First-principles data

At the r²SCAN level, Ti(SO$_{3}$)(SO$_{4}$) in P$\bar{3}$ shows a total magnetic moment per atom of 0.00 μ_B/atom.
At the r2SCAN+rVV10 level, NaLiPt2Al2 in P-3m1 shows an enthalpy of formation of -0.66 eV/atom.
At the r²SCAN level, Rh$_{3}$InC in Pm$\bar{3}$m shows an enthalpy of formation of -0.20 eV/atom.
At the r²SCAN level, Si$_{6}$P$_{2}$S in Pmma shows a mean surface energy of the equilibrium morphology of 0.77 J/m^2, a Wulff area ratio A$_{hkl}$/A$_{total}$ for the dominant form of 35 %, a flatness of the equilibrium crystal habit of 1.33, an equilibrium crystal shape (ECS) elongation of 1.17, a particle sphericity from the Wulff construction of 0.90 and a formation energy E$_{f}$ of 5 nm NPs of 0.007 eV/atom.
At the r2SCAN+rVV10 level, beta-MoB2 in R-3m shows an enthalpy of formation of -0.46 eV/atom. In experiments on MoB2 (phase not stated), the formation enthalpy is -23 kcal/mol, or -0.332 eV/atom (298 K).
According to HSE, PbThSi2O8 in I-4m2 has a calculated band-gap energy of 1.91 eV.
At the VASP (PBEsol with hybrid band edges) level, GaP, doped with 10^17.2 cm⁻³ C, grown at 800 °C with anion share 0.35 shows a log10 p (cm^-3) of 17.17, a log10 of the compensating charge concentration in cm⁻³ of 13.95, a base-10 logarithm of the equilibrium solubility in cm⁻³ of 14.37 and a dopant supersaturation of 0.949 eV.
At the DFT code (LDA, rigid bands) level, Br|Si3|F at +1% strain with 18×10¹² holes per cm² shows an energy-gap Stark shift of -13 meV, an applied gate voltage of -2.16 V and a t$_{CET}$ of 1.47 nm.
According to r²SCAN, YRhSi$_{3}$ in I4mm has an enthalpy of formation of -0.80 eV/atom.
At the r2SCAN+rVV10 level, Tl$_{8}$Si$_{3}$Te$_{3}$S$_{7}$ in P1 shows a mass per unit volume of 6.19 g/cm3, a formation energy with respect to competing phases of 76 meV per atom and an E$_{coh}$ of 3.47 eV/atom.
According to a Pourbaix diagram (r2SCAN, with tabulated energies of ions and oxides), LuMg$_{2}$ in P4/nmm (pH: 7) has an aqueous decomposition free energy ΔG$_{pbx}$ at 0 V and pH 7 of 4.80 eV/atom, a proportion of atoms other than O and H forming aqueous or gaseous species at 0 V and pH 7 of 100 % and a V(O-containing solid products)/V(parent) at pH 7, E = 0 V of 0.0.
According to GGA-PBEsol, LaSnTe$_{3}$ in P4/nmm has a total magnetic moment per atom of 0.00 μ_B/atom.
At the r²SCAN level, Ni7AlSb2 in C2/m shows an atomic volume of 12.5 Å³/atom.
At the r²SCAN level, CaLa4H14 in I4/m shows a total magnetic moment per atom of 0.00 μ_B/atom.
At the GGA-PBEsol level, B2 RhAl in Pm-3m shows a calculated band-gap energy of 0.00 eV.
According to HSE, zirconium nitride fluoride in R$\bar{3}$m has a calculated band-gap energy of 3.20 eV.
At the r²SCAN level, Ca3GeO4Cl2 in Pnma shows an electronic part of the relative permittivity at the r²SCAN level of 3.04.
At the HSE level, zinc metagermanate in C2/m shows a calculated minimum direct band gap of 4.60 eV and a mass per unit volume of 4.01 g/cm3.
At the r²SCAN level, the (100) surface of KGaGeTe4 in I-4 (against: TiO2) shows an ionisation energy I at the semilocal level of 5.80 eV and an electron affinity at the semilocal level of 4.34 eV.
At the r²SCAN level, the point defect $\mathrm{H_{i}}$ in TbAl in Pbcm (remark: 4f moments left out) shows a binding energy (BE) of one additional H atom of 0.38 eV, an effective volume of one added hydrogen atom of 2.1 Å^3 and a ΔM$_{tot}$ of the cell on adding one H atom of 0.00 μ_B.
According to r2SCAN+rVV10, PtO$_{2}$N$_{2}$Cl$_{6}$ in P2$_{1}$/c has an atomic volume of 19.8 Å³/atom.
At the GGA-PBE level, Cu_(1−x)Sb_x (x = 0.3%) with 40 nm crystallites and Σ5(310) grain boundaries shows a solvent diffusion activation energy in the segregant-covered boundary of 0.881 eV and a segregation energy E$_{seg}$ of -0.896 eV.
At the r²SCAN level, CuBe$_{2}$O$_{2}$F in P6$_{3}$/mmc shows a shear elastic modulus of 96 GPa and a modulus of elasticity in tension of 242 GPa.
According to HSE06+D3, BeAl$_{2}$Te$_{4}$ in I$\bar{4}$ has an enthalpy of formation of -0.48 eV/atom.